Calculated properties

hcp scandium [P6₃/mmc, hexagonal]; PBE+D3; volume per atom 23.5 Å³ per atom; vs expt.: volume = 25.00 Å³/atom (diffraction)
wolframite InTaO4 [P2/c]; MS2; volume per atom 12.1 Å³ per atom; vs expt.: volume = 11.98 Å³/atom (diffraction)